Calculations on Cr2SiO4 (Fddd) with optB86b-vdW yield a volume of 11 Å³/atom. In the lab, it shows a volume of 10.89 Å³/atom (diffraction). Calculations on rock-salt KCl (Fm-3m) with vdW-DF2 yield an a of 6.346 Å. In the lab, it shows a = 6.28 Å (298 K, x-ray diffraction).